DFT results

Bi2Ge2O7 (Fd-3m) by r²SCAN => calculated minimum direct band gap 3.504 eV
Sn2Cd4Se3Te3 (Cm) by optB88-vdW => calculated minimum direct band gap 0.933 eV
RuGa2 (Fddd), +1% biaxial strain in the (001) plane by MS1 => calculated minimum direct band gap 1.147 eV
CsRbMg2Bi2 (P4mm) by GW (G0W0 from HSE06) => calculated minimum direct band gap 1.432 eV
silver arsenate (R3c), -0.5% uniaxial strain along [11-20] by CAM-B3LYP => calculated minimum direct band gap 4.623 eV; vs experiment: unstrained Ag3AsO4 (P-43n): band gap = 1.55 eV (powder, diffuse reflectance)
HgCd4S2Te3 (R3m), on the lattice of HgZn4S2Te3 by HSE => calculated minimum direct band gap 0.534 eV
Ba2BiTaO6 (R-3), at 6 GPa by HSE06@PBE => calculated minimum direct band gap 3.604 eV; vs experiment: Ba2BiTaO6 (R-3): band gap = 3.2 eV (film, 40 nm, optical absorption)
Sr2Bi2O7 (C2/m) by HSE => calculated minimum direct band gap 2.911 eV
Pb2HfTiO6 (Fm-3m) by GW (G0W0 from HSE06) => calculated minimum direct band gap 3.396 eV
carbon ditelluride (Pa-3) by HSE => calculated minimum direct band gap 1.905 eV
Al7PAs2Sb4 (R3m) by r2SCAN0 => calculated minimum direct band gap 1.950 eV
zinc blende aluminum nitride, at 3 GPa by LDA => calculated minimum direct band gap 4.587 eV; vs experiment: AlN (F-43m): smallest direct gap = 5.93 eV (film, spectroscopic ellipsometry)
Mg3Hg2Zn3S8 (P3m1) by GGA-PBEsol => calculated minimum direct band gap 0.978 eV
Bi2CN2O2 (P-3m1) by HSE => calculated minimum direct band gap 3.304 eV
LiBGeO4 (I-4), +1% biaxial strain in the (110) plane, other dimensions held by GW (G0W0 from PBE) => calculated minimum direct band gap 7.735 eV
C42H24N16O2 (P-1) by HSE06+D3(BJ) (remark: doubtful: the cell isn't fully relaxed) => calculated minimum direct band gap 0.172 eV
rubidium indium molybdate (P-3m1) by RS-DDH => calculated minimum direct band gap 7.357 eV
kesterite copper zinc silicon sulfide (I-4), on the lattice of Cu2ZnGeS4 by HSE12s => calculated minimum direct band gap 3.153 eV, m_h* (harmonic average over directions) 1.326 m_0, modulus of rigidity (Hill average) 35.13 GPa, VRH-averaged elastic modulus E 89.39 GPa, C11 94.49 GPa, C12 46.73 GPa; vs experiment: unstrained Cu2ZnSiS4 (wurtz-stannite, Pmn21): smallest direct gap = 3.32 eV (300 K)
Pb2AgCuS2F2 (P-4m2) by HSE => calculated minimum direct band gap 2.606 eV, optical transition energy (median) 5.771 eV
KNaSe (P4/nmm) by MS2 => calculated minimum direct band gap 2.670 eV
zirconium triselenide (Cmcm) by HSE06+D3(BJ) => calculated minimum direct band gap 1.291 eV
C9H7N3 (P-1) by DD-PBE0 => calculated minimum direct band gap 4.101 eV
Nb9AsO25 (P4/n), +1.5% uniaxial strain along [110] by HSEsol => calculated minimum direct band gap 3.810 eV
NaSeO2F (P2_1/m) by M06-SX => calculated minimum direct band gap 6.323 eV
SrY2Te4 (P2/m) by HSE12s => calculated minimum direct band gap 1.339 eV
selenium (C222_1), -3% uniaxial strain along [010] by QSGW => calculated minimum direct band gap 2.337 eV; vs experiment: unstrained Se (P3221): smallest direct gap = 1.95 eV (at an unstated temperature)
Ag4Zn2Si2SeSTe6 (P1), on the lattice of Ag4Cd2Si2SeSTe6 by HSE => calculated minimum direct band gap 0.715 eV
bismuth diselenide (C2/m), +0.75% biaxial strain in the (001) plane by rev-vdW-DF2 => calculated minimum direct band gap 0.635 eV
TiSb2O6F2 (P-3m1) by r2SCAN+D3(BJ) (remark: doubtful) => calculated minimum direct band gap 2.197 eV
In3Al2P2As3 (Imm2) by SCAN => calculated minimum direct band gap 1.031 eV
Pb4MgSeTe4 (I4/mmm) by HSE => calculated minimum direct band gap 1.381 eV, optical transition energy (median) 2.648 eV
GaAl3P3As (Pm) by HSE => calculated minimum direct band gap 2.171 eV, m_h* (harmonic average over directions) 0.286 m_0